DFT results

- NbNi4 [I4/m]: MACE-MPA-0 (machine-learned potential) bulk modulus 208 GPa
- YCuGa5 [P4/mmm, #123]: GGA-PBEsol formation energy -0.36 eV per atom
- orthorhombic GeS, under uniaxial strain of +0.8% in the [001] direction: r2SCAN+rVV10 volume 21.2 Å³ per atom; vs experiment: unstrained GeS (Pnma): volume 20.48 Å³/atom (diffraction)
- LuB6 [Pm-3m]: GGA-PBEsol density of states within about 0.2 eV of the Fermi level 0.116 states/eV per atom
- Zr2TiSSe5 [Cm, #8], under 2 GPa pressure: rVV10 lowest optical phonon at the zone centre (negative if imaginary) -27.92 cm⁻¹
- K2NaBi [P6_3/mmc, #194], -3% equibiaxial strain in (0001): HSE lattice constant a 5.555 Å, lattice constant c 11.40 Å, density 3.381 g/cm³, mean distance to the nearest neighbour 3.458 Å, shortest distance from K to its first shell of neighbours 3.709 Å, longest distance from K to its first shell of neighbours 3.837 Å
- Zr2InN [R-3m, #166]: r2SCAN+SOC formation energy -1.19 eV per atom
- Al4PAs2Sb [P-42m, #111], under uniaxial strain of -1.2% in the [110] direction: GAM energy relative to the unstrained cell 1.231 meV/atom, uniaxial stress, positive in tension -1.278 GPa